Calculated properties

According to r2SCAN+rVV10, Heusler AlFe<sub>2</sub>Mn(110) surface (Fm-3m, No. 225) (6.0-Å-thick slab) (remark: not the ground state) has a calculated energy gap of 0.00 eV. According to HSE06, monoclinic PdS<sub>3</sub>Si (C2/m, No. 12) has a calculated energy gap of 2.35 eV. At the HSE06+D3 level, rhombohedral NiPSe<sub>3</sub> (R-3, No. 148) (remark: not the ground state) shows a calculated energy gap of 1.69 eV. Experiment gives NiPSe3 (C2/m) an optical gap of 1.2 eV. According to r2SCAN+rVV10, AlB2-type BaGa<sub>2</sub> has a calculated energy gap of 0.00 eV. According to HSE06, orthorhombic C<sub>3</sub>MnSc<sub>3</sub>(001) surface (Cmcm, No. 63) (11.7-Å-thick slab) has a calculated energy gap of 0.00 eV. At the PBEsol level, tetragonal BaBiCa (P4/nmm, No. 129) shows a calculated energy gap of 0.00 eV. According to vdW-DF, SnReS3Se (C2/m) has a calculated energy gap of 0.00 eV. According to HSE06, monoclinic Ir<sub>8</sub>Ni<sub>2</sub>V(100) surface (C2/m, No. 12) (6.5-Å-thick slab) has a calculated energy gap of 0.00 eV. According to r2SCAN, hexagonal As<sub>2</sub>MoSc<sub>6</sub>(10-10) surface (P-62m, No. 189) (12.6-Å-thick slab) has a calculated energy gap of 0.00 eV. At the sX-LDA level, trigonal Pb<sub>2</sub>SrTe<sub>3</sub> (P-3m1, No. 164) shows a calculated energy gap of 1.45 eV. At the PBEsol level, hexagonal InSe<sub>2</sub>V(11-20) surface (P-6m2, No. 187) (9.8-Å-thick slab) shows a calculated energy gap of 0.00 eV. According to HSE06, the (11-20) surface of IrB3 (P63/mmc) (5.8 Å film) has a calculated energy gap of 0.00 eV. According to HSE06, rhombohedral Sc<sub>2</sub>Te<sub>3</sub> (R-3c, No. 167) has a calculated energy gap of 1.05 eV. According to PBEsol, tetragonal MgPd<sub>8</sub>(110) surface (I4/mmm, No. 139) (11.7-Å-thick slab) has a calculated energy gap of 0.00 eV. According to rev-vdW-DF2, Zn2SnGeS6 (R3) has a calculated energy gap of 0.77 eV. At the GW (G₀W₀@r2SCAN) level, tetragonal AsIn<sub>3</sub>P<sub>2</sub> (I-4m2, No. 119) shows a calculated energy gap of 0.93 eV. At the HSE12 level, the (110) surface of FeCo5 (P4/mmm) (10.4 Å film) shows a calculated energy gap of 0.00 eV. According to LDA+U, CuF<sub>6</sub>K<sub>2</sub>Na elpasolite (remark: not the ground state) has a calculated energy gap of 1.61 eV. According to HISS, the (11-20) surface of SnGe4Se4Te (R3m) (6.0 Å film) has a calculated energy gap of 1.24 eV. At the HSEsol level, the (010) surface of RbKAu2 (Amm2) (4.7 Å film) shows a calculated energy gap of 0.43 eV. At the r2SCAN level, orthorhombic MgPd<sub>6</sub>Zn<sub>5</sub>(010) surface (Cmmm, No. 65) (6.1-Å-thick slab) shows a calculated energy gap of 0.00 eV. At the HSE06 level, tetragonal La<sub>2</sub>PdRh<sub>2</sub> (P4/mbm, No. 127) shows a calculated energy gap of 0.00 eV. At the HSE03 level, monoclinic Ag<sub>2</sub>Br<sub>4</sub>Pb (C2/m, No. 12) shows a calculated energy gap of 3.21 eV. According to r2SCAN, orthorhombic CuGe<sub>4</sub>Zr<sub>2</sub> (Cmcm, No. 63) has a calculated energy gap of 0.00 eV. At the HSEsol level, orthorhombic Ge<sub>2</sub>MoSi<sub>4</sub>Ti<sub>2</sub>(001) surface (C222, No. 21) (19.6-Å-thick slab) shows a calculated energy gap of 0.00 eV. At the optB88-vdW level, monoclinic Bi<sub>4</sub>MoO<sub>12</sub>W (C2, No. 5) shows a calculated energy gap of 1.98 eV. Measurements on Bi4MoO12W (alloy, Pca21) find a band gap of 2.59 eV (diffuse reflectance). At the HISS level, monoclinic AsB<sub>5</sub>P<sub>2</sub>Sb<sub>2</sub>(100) surface (C2, No. 5) (11.5-Å-thick slab) shows a calculated energy gap of 1.01 eV. According to HSE06, triclinic CuO<sub>6</sub>Ta<sub>2</sub>(001) surface (P-1, No. 2) (17.8-Å-thick slab) (remark: not the ground state) has a calculated energy gap of 3.69 eV. Experimentally, bulk CuO6Ta2 (phase not stated) has a band gap of 2.4 eV (approximate). At the LDA level, tetragonal AlCu<sub>4</sub>Zn<sub>4</sub>(100) surface (I4/mmm, No. 139) (7.8-Å-thick slab) shows a calculated energy gap of 0.00 eV. At the HSE06 level, the (11-20) surface of SrAl2As2 (P63/mmc) (8.0 Å film) shows a calculated energy gap of 0.77 eV. At the GW (G₀W₀@PBEsol) level, Sn3Si2GeN8 (Cm) shows a calculated energy gap of 2.24 eV. At the HISS level, the (010) surface of Ni5In3Sn2 (Cmcm) (12.7 Å film) shows a calculated energy gap of 0.00 eV.